C4H8F4MoN2O4Zn (P3121): theory against experiment

### Volume
| source | value | notes |
|---|---|---|
| r²SCAN+rVV10 | 9.9 Å³/atom | calculated |
| experiment | 10.32 Å³/atom | 153 K, diffraction |